Computed values

DSH run on zincblende aluminum nitride finished: calculated bandgap energy = 5.42 eV; vs experiment: band gap 5.4 eV (zincblende, 0 K)
DFT-r2SCAN run on trigonal B₄N₂PAs (P3m1) (remark: without LO-TO splitting) finished: maximum zone-center phonon frequency (no LO-TO splitting) = 1041 cm-1
DFT-HSE06 run on MgNb2Ni3 (P4/mmm), +1.6% biaxial strain in the (001) plane finished: minimum optical phonon frequency ω_min at the Γ point (imaginary modes negative) = 92.86 cm-1
DFT-r2SCAN run on cubic Rb₂LiYF₆ (Fm-3m) finished: volume = 15.5 Å³ per atom
MGGAC run on tetragonal MgScNO (P4/mmm) finished: calculated E_g (direct) = 1.594 eV
DFT-PBEsol run on triclinic NaLa₂TaS₄O₂ (P1) finished: mean electronic dielectric constant ε_∞ = 6.719, directionally averaged long-wavelength refractive index = 2.592
PBEsol+D3(BJ) run on RbSr2O6I (R-3) (remark: doubtful: it includes the strain energy of another functional's geometry) finished: ΔH_f = -1.99 eV atom⁻¹
r2SCAN+rVV10 run on CaFeOS (Cmc21) finished: electron effective mass m* = 1.06 m_0
DFT-PBEsol run on KLaSe2 (P63/mmc) (remark: without LO-TO splitting) finished: maximum zone-center phonon frequency (no LO-TO splitting) = 189 cm-1
DFT-r2SCAN run on rhombohedral Pb₄SnS₄Se (R-3m), +2% biaxial strain in the (0001) plane, other dimensions held finished: minimum optical phonon frequency ω_min at the Γ point (imaginary modes negative) = -76.12 cm-1
DFT-r2SCAN run on rhombohedral CsO₃Cl (R3m) finished: unit cell dimension a = 6.416 angstrom, c = 8.175 angstrom, mass density = 3.698 g cm⁻³, average nearest-neighbour interatomic distance = 1.838 angstrom; vs experiment: a = 6.424, c = 8.254 Å (298 K, X-ray diffraction), density 3.57 g/cm³
DFT-r2SCAN run on rhombohedral Ga₅P₃As₂ (R3m) finished: volume = 21.2 Å³ per atom
DFT (LDA) run on KBiF4 (P4/mmm) finished: minimum optical phonon frequency ω_min at the Γ point (imaginary modes negative) = 107.9 cm-1
HSE06+D3 run on PtSeSO8 (Cm) finished: highest phonon frequency at q = 0 for the cell used in the calculation = 1362 cm-1, ΔH_mix relative to PtS₂O₈ (C2/m) and PtSe₂O₈ (C2/m) = 2.488 meV atom⁻¹
TASK run on trigonal GaBNP (P3m1) finished: calculated bandgap energy = 1.00 eV
DFT-PBEsol run on tetragonal K₂SrSiO₄ (I-42m) (remark: doubtful: the cell is unstable against strain in DFT) finished: second-order elastic constant C11 = 109.7 GPa, second-order elastic constant C12 = 3.04 GPa, second-order elastic constant C13 = 22.89 GPa, second-order elastic constant C33 = 156.8 GPa, second-order elastic constant C44 = 6.47 GPa
MACE-MPA-0 (machine-learned potential) run on SrLaZnIn (F-43m) finished: minimum optical phonon frequency ω_min at the Γ point (imaginary modes negative) = 62.66 cm-1
DFT-r2SCAN run on orthorhombic PtAg₂ (Cmcm) finished: ΔH_f = -0.01 eV atom⁻¹
DFT-HSE06 run on tetragonal TiRu₂Al₃ (P4/mmm) finished: near-Fermi-level density of states (DOS, window half-width ≈ 0.2 eV) = 0.389 states/eV per atom
DFT-r2SCAN run on trigonal InGa₂AsSb₂ (P3m1), -3.6% biaxial strain in the (0001) plane, other dimensions held finished: near-Fermi-level density of states (DOS, window half-width ≈ 0.2 eV) = 0.051 states/eV per atom, total energy per atom referenced to zero strain = 31.98 meV atom⁻¹, direction-averaged in-plane stress σ_ip (positive for tension) = -5.349 GPa
DFT-HSE06 run on hexagonal TaRhPt (P6₃/mmc), on the lattice of TaRhCo finished: near-Fermi-level density of states (DOS, window half-width ≈ 0.2 eV) = 0.338 states/eV per atom
DFT-r2SCAN run on CsRb2SbF6 (R3) finished: volume = 21.5 Å³ per atom
DFT (LDA) run on orthorhombic RuAgCu₂ (Pmm2) finished: volume = 13.0 Å³ per atom
MACE-MPA-0 (machine-learned potential) run on tetragonal Ti₃WIr₂ (P4/mmm) (remark: doubtful: the cell is unstable against strain in DFT) finished: second-order elastic constant C44 = 83.18 GPa, ν_H = 0.357, polycrystalline longitudinal sound velocity = 4.762 km/s, polycrystalline shear wave velocity = 2.245 km/s, θ_D from the mean sound velocity = 303.1 K
HSE06+D3 run on monoclinic AuSbS₂ (Pm) finished: average Sb-site bond length (4 nearest neighbors) = 2.431 angstrom
DFT-HSE06 run on monoclinic CO₂ (carbon dioxide) (Cc) (remark: doubtful: it includes the strain energy of another functional's geometry) finished: ΔH_f = -0.88 eV atom⁻¹
DFT-PBEsol run on Y3PtZn3Si2 (P-62m) finished: second-order elastic constant C33 = 159.1 GPa, second-order elastic constant C44 = 85.16 GPa, ν_H = 0.268, polycrystalline longitudinal sound velocity = 4.934 km/s, polycrystalline shear wave velocity = 2.777 km/s, θ_D from the mean sound velocity = 347.1 K
DFT-r2SCAN run on monoclinic Ga₃AlN₃As (Pm), -2.4% biaxial strain in the (001) plane finished: minimum optical phonon frequency ω_min at the Γ point (imaginary modes negative) = 63.98 cm-1
DFT (LDA) run on rhombohedral Na₂MnSnCl₆ (R3) finished: volume = 23.6 Å³ per atom
r2SCAN50 run on half-Heusler NbIrGe (F-43m) finished: calculated E_g (direct) = 4.492 eV
DFT-r2SCAN run on wulfenite (PbMoO4) (I41/a) (remark: without LO-TO splitting) finished: maximum zone-center phonon frequency (no LO-TO splitting) = 884 cm-1; vs experiment: highest zone-centre phonon 876 cm⁻¹ (tetragonal wulfenite, powder, Raman spectroscopy)
DFT-HSE06 run on orthorhombic CoIn₄ (Ccce), on the lattice of CoSn4 (remark: doubtful: the cells may be in different spin or electronic states, so their differences needn't come from the stated change) finished: near-Fermi-level density of states (DOS, window half-width ≈ 0.4 eV) = 0.347 states/eV per atom, highest phonon frequency at q = 0 for the cell used in the calculation = 214.1 cm-1